DFT-HSE06 gives Ta$_4$VW$_5$ in P4/mmm a calculated band gap of 0.0 eV. BLYP gives Hf$_2$CN in C2/m a density of states within about 0.2 eV of the Fermi energy of 0.230 states/eV per atom. DFT-r2SCAN predicts that CsHI$_2$ in I4/mcm (ε_[100] = -1.5%, uniaxial) has an electron effective mass m* of 0.68 m_e. MEAM (force field) predicts that Cr$_3$FeCo$_4$ in I4/mmm (biaxial ε$_∥$ = -1.5%, (001) plane) has an energy relative to the unstrained structure of 1.832 meV/atom and an average in-plane stress (σ$_{xx}$ + σ$_{yy}$)/2 (tensile > 0) of -1.879 GPa. DFT-PBEsol predicts that LTO La$_2$NiO$_4$ has a density of states within about 0.4 eV of the Fermi energy of 0.269 states/eV per atom, a spin polarization around the Fermi energy of -42.55 % and a largest local magnetic moment (spin contribution) of 0.430 μB. Experimentally, it has an ordered moment of 1.7 μB (for Ni, roughly, by neutron diffraction). DFT-HSE06 predicts that Nb$_2$Re$_7$ in P-3m1 (in the V$_2$Re$_7$ lattice) has a calculated band gap of 0.0 eV. MS-B86bl gives CrFe$_3$ in Pmmn a calculated band gap of 0.0 eV. DFT-PBEsol gives trigonal Mn₆SSeTe₄ in P3m1 an enthalpy of formation of 0.0 eV atom⁻¹. DFT-HSE06 gives WAlO$_4$ in Cmmm (ε_[010] = -0.75%, uniaxial) a density of states within about 0.2 eV of the Fermi energy of 0.057 states/eV per atom, an energy relative to the unstrained structure of 0.693 meV/atom and a uniaxial stress σ (positive in tension) of -2.968 GPa. PBEsol+SOC gives UAl3 in Pm-3m (+2.25% uniaxial strain along [001]) (remark: not the ground state) a net magnetic moment μ of 0.4 μB per atom. rMS-RPBEl predicts that C$_{10}$H$_6$B$_2$F$_4$N$_4$ in C2/m (2 GPa) has an electron effective mass m* of 3.38 m_e. DFT-PBEsol predicts that LiCo$_3$C in Pm-3m has a net magnetic moment μ of 0.4 μB per atom. DFT-PBEsol predicts that Pb$_5$S$_6$ in C2/m has a D$_{calc}$ of 7.090 g/cc, a mean nearest-neighbor separation of 2.827 Å, a lattice constant a of 7.066 Å, a unit-cell parameter b of 12.20 Å, a c-axis length of 7.059 Å and a lattice parameter β (conventional cell) of 109.0 deg. DFT-r2SCAN predicts that Zn$_6$Hg$_2$S$_6$TeSe in Imm2 (biaxial ε$_∥$ = +1.6%, (001) plane) has an electron effective mass m* of 0.13 m_e. PET-OMat-S (machine-learned potential) gives Ag3BiSe4 in Pmn21 a Debye temperature Θ$_D$ from the average sound velocity of 129.8 K. DFT-r2SCAN gives IrTa2Ge2 in C2/m a D$_{calc}$ of 14.25 g/cc, a mean nearest-neighbor separation of 2.525 Å, a lattice constant a of 9.463 Å, a unit-cell parameter b of 4.170 Å, a c-axis length of 9.240 Å and a lattice parameter β (conventional cell) of 116.6 deg. DFT (LDA) predicts that HgSnBi$_2$ in Pm-3m (remark: doubtful: it includes the strain energy of another functional's geometry) has a ΔE vs. Fm-3m order of 32.36 meV/atom. DFT-r2SCAN gives chalcopyrite CuAlSe2 in I-42d a V/N of 22 Å³ per atom. In experiments on it, the volume is 21.54 Å³/atom (diffraction). DFT (LDA) predicts that PdO2F in C2221 (-1.5% biaxial strain in the (010) plane) has a density of states within about 0.2 eV of the Fermi energy of 0.475 states/eV per atom. DFT-PBEsol gives Ag$_2$Al$_2$STe$_3$ in P1 (P1 ordering, 42% unlike pairs) a directional harmonic mean hole mass ⟨1/m$_h$*⟩⁻¹ of 0.295 m_e and a ΔE vs. C2 order of 7.503 meV/atom. DFT-r2SCAN predicts that TiVFeCo in F-43m (biaxial ε$_∥$ = +1.6%, (001) plane) (remark: doubtful) has a net magnetic moment μ of 0.4 μB per atom. DFT-HSE06 predicts that Sc$_6$In$_2$N in Fm-3m (remark: doubtful: it includes the strain energy of another functional's geometry) has an enthalpy of formation of -0.8 eV atom⁻¹. DFT-PBEsol predicts that cubic CaVO$_3$ in Pm-3m has a net magnetic moment μ of 0.1 μB per atom. optPBE-vdW gives Ag$_3$Cu$_3$Pt in Cmcm (biaxial ε$_∥$ = -0.5%, (100) plane) a V/N of 15 Å³ per atom.